Calculated properties

crystal; symmetry; system; experiment; functional; result
SnSi₂₃O₄₈; Cmmm; -; -; r2SCAN meta-GGA; net spin moment 0.0 μB/atom
Ba₈MgSc₃Nb₄O₂₄; Pm-3m; -; -; r2SCAN meta-GGA; cell volume per atom 14 Å3/atom
SrLaCuS3; Pnma; -; SrLaCuS3 (alloy, Pnma): band gap 1.86 eV (diffuse reflectance); HSE06 hybrid DFT; "calculated direct gap Eg^dir 2.39 eV; calculated band gap including spin-orbit coupling 2.39 eV"
Sn₂TaF₉; P2₁3; -; -; r2SCAN+rVV10; net spin moment 0.0 μB/atom
KEuSi; Cmcm; -; -; r2SCAN+rVV10; heat of formation -0.3 eV per atom
Hg₂SO₄; P2/c; -; -; G0W0@r2SCAN; "minimum direct band gap Eg (G0W0 on r2SCAN) 5.02 eV; lowest direct bandgap relative to the fundamental bandgap (one-shot GW from r2SCAN) 0.97 eV"
Mn2Co; I4/mmm; -; -; r2SCAN meta-GGA; calculated band-gap energy 0.0 eV
TiNb₂S₆; P6₃/mcm; -; -; r2SCAN+rVV10; "shear modulus μ 31 GPa; E 76 GPa"
Ru₃Ge₄As₃; R-3m; -; -; r2SCAN meta-GGA; calculated band-gap energy 0.0 eV
CuHgTeI; Pmma; (110) slab; -; r2SCAN+rVV10; specific surface energy 0.3 J m⁻²
CdF₂·H₂O; P2₁; -; -; HSE06 hybrid DFT; "calculated direct gap Eg^dir 5.85 eV; calculated band gap including spin-orbit coupling 5.83 eV"
ZrTaCuGeSi2Se; P4/nmm; -; -; r2SCAN meta-GGA; cell volume per atom 16 Å3/atom
CrFe2Pd4; C2/m; -; -; r2SCAN meta-GGA; "shear modulus μ 67 GPa; E 178 GPa"
Ba₄NiFeMo₂O₁₂; P4/mmm; -; -; r2SCAN meta-GGA; heat of formation -2.5 eV per atom
Zr₆ZnSb; Fm-3m; -; -; r2SCAN+rVV10; "shear modulus μ 48 GPa; E 125 GPa"
Bi2O(SeO3)(SeO4); P-1; -; -; HSE06+D3; net spin moment 0.0 μB/atom
NiSn; Cmcm; -; -; r2SCAN meta-GGA; "shear modulus μ 50 GPa; E 132 GPa"
ordered Sr₀.₂₅Ca₀.₇₅HfO₃; R3c; -; -; r2SCAN meta-GGA; "ρ_calc 7.01 g/cm³; energy relative to the most stable decomposition products 24 meV atom⁻¹; atomization energy per atom 7.01 eV per atom"
Ta₆FeIr; Pm-3; (110) slab; -; r2SCAN meta-GGA; specific surface energy 3.1 J m⁻²
CuMgWMoO₈; P-1; -; -; r2SCAN meta-GGA; "ρ_calc 6.27 g/cm³; energy relative to the most stable decomposition products 14 meV atom⁻¹; atomization energy per atom 5.63 eV per atom"
Cu6Cd6Al5GeS18; Pm; -; -; HSEsol; cell volume per atom 20 Å3/atom
Hf₂Te; C2/m; -; -; r2SCAN meta-GGA; "ρ_calc 11.15 g/cm³; energy relative to the most stable decomposition products 18 meV atom⁻¹; atomization energy per atom 5.56 eV per atom; density of states at the Fermi energy 0.59 per eV per atom"
gamma-CaP₂O₆; Cc; -; CaP2O6 (amorphous): Young's modulus 55.3 GPa (293 K); r2SCAN meta-GGA; "shear modulus μ 34 GPa; E 87 GPa"
CsNb₂O₅; Pnma; -; -; r2SCAN meta-GGA; heat of formation -2.7 eV per atom
Y₂Te₃; C2/m; -; -; r2SCAN+D4; cell volume per atom 35 Å3/atom
Hf9C4N6; P-1; temperature: 1600; -; PET-MAD, by classical dynamics; mean αL (300–1600 K) from uMLIP molecular dynamics 8.5 ppm/K
Ta₈Pt₂C₇; P-3m1; -; -; r2SCAN meta-GGA; "shear modulus μ 130 GPa; E 341 GPa"
SbAs2I9; P3; -; -; r2SCAN+rVV10; "shear modulus μ 7 GPa; E 16 GPa"
CaCoSi₂; Cmcm; (100) slab, no spin; -; r2SCAN meta-GGA; specific surface energy 1.3 J m⁻²
Cu₂NiAl; F-43m; (110) slab, slab: large; -; r2SCAN meta-GGA; "hydrogen adsorption energy calculated with the r²SCAN functional -0.56 eV; CH₃ adsorption energy using the regularized-restored SCAN (r²SCAN) functional 0.68 eV; atomic hydrogen adsorption energy minus CH₃ adsorption energy from the r²SCAN meta-GGA -1.24 eV"
ScCu₄P₂; P4₂/mnm; -; -; r2SCAN meta-GGA; heat of formation -0.5 eV per atom
NdTaO₄; P2₁; -; -; r2SCAN meta-GGA; ρ_calc 8.07 g/cm³